Calculations on Sr₃Fe₂O₅ in Immm with DFT (PBEsol) (remark: without LO-TO splitting) yield a maximum zone-center phonon frequency (no LO-TO splitting) of 582 cm^-1.
Calculations on zinc silicon nitride in R-3m with DFT (PBE) (remark: without LO-TO splitting) yield a maximum zone-center phonon frequency (no LO-TO splitting) of 704 cm^-1.
Calculations on TiNb2MoN4 in P-6m2 with PET-MAD-S 1.6 (machine-learned potential) (remark: without LO-TO splitting) yield a maximum zone-center phonon frequency (no LO-TO splitting) of 606 cm^-1.
Calculations on Cu3In2AlO6 in C2/m with MACE-MPA-0 (machine-learned potential) (remark: without LO-TO splitting) yield a maximum zone-center phonon frequency (no LO-TO splitting) of 637 cm^-1.
Calculations on cadmium tin diphosphide in R3m with MACE-MPA-0 (machine-learned potential) (remark: without LO-TO splitting) yield a maximum zone-center phonon frequency (no LO-TO splitting) of 313 cm^-1.
With PET-MAD-S 1.6+D3(BJ) (machine-learned potential), we obtain for ZrSnS₄ in P2/m (remark: without LO-TO splitting) a maximum zone-center phonon frequency (no LO-TO splitting) of 346 cm^-1.
Calculations on Sn3GeSSe7 in Pm with SevenNet-0+D3(BJ) (machine-learned potential) (remark: without LO-TO splitting) yield a maximum zone-center phonon frequency (no LO-TO splitting) of 264 cm^-1.
With PET-OMAD-S (machine-learned potential), we obtain for Zn2BVAs4 in I-4 (remark: without LO-TO splitting) a maximum zone-center phonon frequency (no LO-TO splitting) of 569 cm^-1.
With EAM (force field), we obtain for Fe3Co2 in Fmmm (remark: without LO-TO splitting) a maximum zone-center phonon frequency (no LO-TO splitting) of 307 cm^-1.
Calculations on ordered Sc₀.₅In₀.₅N in P3m1 with PET-MAD-S 1.6 (machine-learned potential) (remark: without LO-TO splitting) yield a maximum zone-center phonon frequency (no LO-TO splitting) of 557 cm^-1.
With DFT (PBE), we obtain for Fe₂CoAu in Pmmm (remark: without LO-TO splitting) a maximum zone-center phonon frequency (no LO-TO splitting) of 257 cm^-1.
With MACE-MPA-0 (machine-learned potential), we obtain for ordered In₀.₆Ga₀.₄P₀.₆As₀.₄ in R3m (remark: without LO-TO splitting) a maximum zone-center phonon frequency (no LO-TO splitting) of 335 cm^-1.
With rigid-ion Morse (force field), we obtain for ordered Mg₀.₈Zn₀.₂O in I4/m (remark: without LO-TO splitting) a maximum zone-center phonon frequency (no LO-TO splitting) of 609 cm^-1.
With PET-OMat-S (machine-learned potential), we obtain for Ni3Sn2Sb2 in C2/m (remark: without LO-TO splitting) a maximum zone-center phonon frequency (no LO-TO splitting) of 234 cm^-1.
With DFT (PBE), we obtain for ordered W₀.₅Mo₀.₅GeSi in Cmmm (remark: without LO-TO splitting) a maximum zone-center phonon frequency (no LO-TO splitting) of 379 cm^-1.
With DFT (PBE), we obtain for TiNiGe₂ in Pmn2₁ (remark: without LO-TO splitting) a maximum zone-center phonon frequency (no LO-TO splitting) of 302 cm^-1.
With PET-OMat-S (machine-learned potential), we obtain for PdNi₂ in C2/c (remark: without LO-TO splitting) a maximum zone-center phonon frequency (no LO-TO splitting) of 264 cm^-1.
Calculations on ordered In₀.₆Ga₀.₄As in Cm with PET-OMAD-S (machine-learned potential) (remark: without LO-TO splitting) yield a maximum zone-center phonon frequency (no LO-TO splitting) of 246 cm^-1. Experimentally, In0.6Ga0.4As (alloy, F-43m) has a highest zone-centre phonon of 255 cm⁻¹ (far-infrared reflectivity).
With DFT (PBEsol), we obtain for Ga₂AlPAs₂ in P3m1 (remark: without LO-TO splitting) a maximum zone-center phonon frequency (no LO-TO splitting) of 411 cm^-1.
With PET-OMat-S (machine-learned potential), we obtain for CoNiGeSi in P2₁ (remark: without LO-TO splitting) a maximum zone-center phonon frequency (no LO-TO splitting) of 369 cm^-1.
With PET-MAD-S 1.6 (machine-learned potential), we obtain for Pd2GeSi in P21 (remark: without LO-TO splitting) a maximum zone-center phonon frequency (no LO-TO splitting) of 325 cm^-1.
With MACE-MPA-0 (machine-learned potential), we obtain for PtNiGeSi in P4mm (remark: without LO-TO splitting) a maximum zone-center phonon frequency (no LO-TO splitting) of 278 cm^-1.
With PET-OMat-S+D3(BJ) (machine-learned potential), we obtain for ordered In₀.₇₅Ga₀.₂₅Se₀.₇₅S₀.₂₅ in Pm (remark: without LO-TO splitting) a maximum zone-center phonon frequency (no LO-TO splitting) of 282 cm^-1.
Calculations on ordered SrHf₀.₅Ti₀.₅O₃ in I4/m with MACE-MPA-0 (machine-learned potential) (remark: without LO-TO splitting) yield a maximum zone-center phonon frequency (no LO-TO splitting) of 795 cm^-1.
With SevenNet-0 (machine-learned potential), we obtain for ordered PtGe₀.₅Si₀.₅ in Pmn2₁ (remark: without LO-TO splitting) a maximum zone-center phonon frequency (no LO-TO splitting) of 362 cm^-1.
Calculations on LiMgPdHg in F-43m with DFT (PBE) (remark: without LO-TO splitting) yield a maximum zone-center phonon frequency (no LO-TO splitting) of 331 cm^-1.
With PET-OMat-S (machine-learned potential), we obtain for Y₂Ni₂Ge in Immm (remark: without LO-TO splitting) a maximum zone-center phonon frequency (no LO-TO splitting) of 226 cm^-1.
With MACE-MPA-0 (machine-learned potential), we obtain for PdNiGe in Pmn21 (remark: without LO-TO splitting) a maximum zone-center phonon frequency (no LO-TO splitting) of 241 cm^-1.
With PBE+D3(BJ), we obtain for GeSSe in P3m1 (remark: without LO-TO splitting) a maximum zone-center phonon frequency (no LO-TO splitting) of 355 cm^-1.
Calculations on L10 PdNi in P4/mmm with RPBE (remark: without LO-TO splitting) yield a maximum zone-center phonon frequency (no LO-TO splitting) of 227 cm^-1.
Calculations on KEuAu2Al2 in Cm with MACE-MPA-0 (machine-learned potential) (remark: without LO-TO splitting) yield a maximum zone-center phonon frequency (no LO-TO splitting) of 241 cm^-1.
With MACE-MPA-0 (machine-learned potential), we obtain for FePd₃ in Pmmm (remark: without LO-TO splitting) a maximum zone-center phonon frequency (no LO-TO splitting) of 201 cm^-1.